First-principles data

| Compound | Symmetry | System | Functional | Remark | Result | measured |
|---|---|---|---|---|---|---|
| Ba3NiO4 | R-3c | +2.4% uniaxial strain along [11-20], other dimensions held | PBEsol | - | net magnetic moment 0.25 μB per atom | - |
| Fe₂Pt₃Ni | C2/m | - | EAM (force field) | without LO-TO splitting | highest zone-center phonon frequency 238 cm⁻¹ | - |
| MnFeSe2 | P-4m2 | - | r2SCAN+rVV10 | - | net magnetic moment 1.04 μB per atom | - |
| Ti₃Co₂Cu₃ | P6̄2m | - | PBEsol | - | density of states within about 0.2 eV of the Fermi level 0.657 states/eV per atom; shear modulus (Hill average) 69.30 GPa; Young's modulus (Hill average) 182.1 GPa; elastic constant C11 267.9 GPa; elastic constant C12 114.8 GPa; elastic constant C13 119.9 GPa | - |
| SrRuP | P4/nmm | - | r2SCAN | - | resistivity at 300 K 33.4 μΩ cm | - |
| Ir₄Cu₅Pd | P2/m | - | PET-MAD-S 1.6 (machine-learned potential) | - | formation energy 0.02 eV per atom | - |
| α-Ta2C | P-3m1 | +1.6% biaxial strain in the (11-20) plane | vdW-DF-C09 | - | lowest optical phonon at the zone centre (negative if imaginary) 116.9 cm⁻¹ | - |
| Sr₂GaO₃H | I4mm | - | MACE-MPA-0 (machine-learned potential) | - | lowest optical phonon at the zone centre (negative if imaginary) 98.53 cm⁻¹ | - |
| In₃AlP₃Sb | Pmm2 | ε_biax = +1% in the (100) plane | HSE06 | without LO-TO splitting | highest zone-center phonon frequency 382 cm⁻¹ | - |
| MgZn₃O₄ | Cmmm | uniaxial strain ε = -1.2% along [100] | optB88-vdW | - | calculated smallest direct gap 1.531 eV | MgZn3O4 (alloy, P63mc): band gap = 3.83 eV (film, optical absorption) |
| BaCaSi₄ | I4̄m2 | - | PET-OMat-S (machine-learned potential) | - | bulk modulus 56 GPa | - |
| W8NbMo | P-1 | -3% biaxial strain in the (001) plane | r2SCAN+SOC | - | density of states within about 0.2 eV of the Fermi level 0.398 states/eV per atom | - |
| Sn₃SSe₅ | R3 | +3.6% shear deformation between [11̄00] and [112̄0] | HSE06+D3(BJ) | - | calculated band gap 1.23 eV | unstrained Sn3SSe5 (alloy, P-3m1): optical gap = 1.41 eV (300 K, piezoreflectance) |
| LaYPtRh | Amm2 | - | optPBE-vdW | - | formation energy -1.06 eV per atom | - |
| BaMgAlSn2 | I-4m2 | - | PBEsol | without LO-TO splitting | highest zone-center phonon frequency 238 cm⁻¹ | - |
| Cs₂SICl₃Br₂ | Fmm2 | - | r2SCAN | - | mean electron effective mass 0.54 electron masses | - |
| CdZrO₃ | Pnma | - | LDA | doubtful | hole mass (harmonic mean over directions) 4.348 m_e | - |
| Ga₂SeTe₂ | Cc | ε_biax = -1% in the (010) plane | evGW0@r2SCAN | - | calculated smallest direct gap 2.229 eV | unstrained Ga2SeTe2 (defect zincblende with ordered vacancy planes, F-43m): band gap = 1.22 eV (optical transmission and reflectance) |
| LaFe₂Si₂ | I4/mmm | - | r2SCAN | doubtful | lowest optical phonon at the zone centre (negative if imaginary) 134.4 cm⁻¹ | - |
| LuH₂Cl | R3̄m | - | HSE06+D3(BJ) | without LO-TO splitting | highest zone-center phonon frequency 1411 cm⁻¹ | - |
| CaMgSe₂ | P4̄m2 | - | r2SCAN | - | density 3.021 g/cm³; mean distance to the nearest neighbour 2.657 Å; mean distance from Mg to its 4 nearest neighbours 2.602 Å; mean distance from Ca to its 4 nearest neighbours 2.821 Å | - |
| V3Zn6Al2Ga | C2/m | at 4 GPa | BEEF-vdW | - | volume 13.8 Å³ per atom | - |
| CuGa5O8 | F-43m | - | HSE06 | doubtful: it includes the strain energy of another functional's geometry | formation energy -1.76 eV per atom | - |
| PtPdSi4 | P4/mmm | at 10 GPa | r2SCAN | - | lowest optical phonon at the zone centre (negative if imaginary) 84.60 cm⁻¹ | - |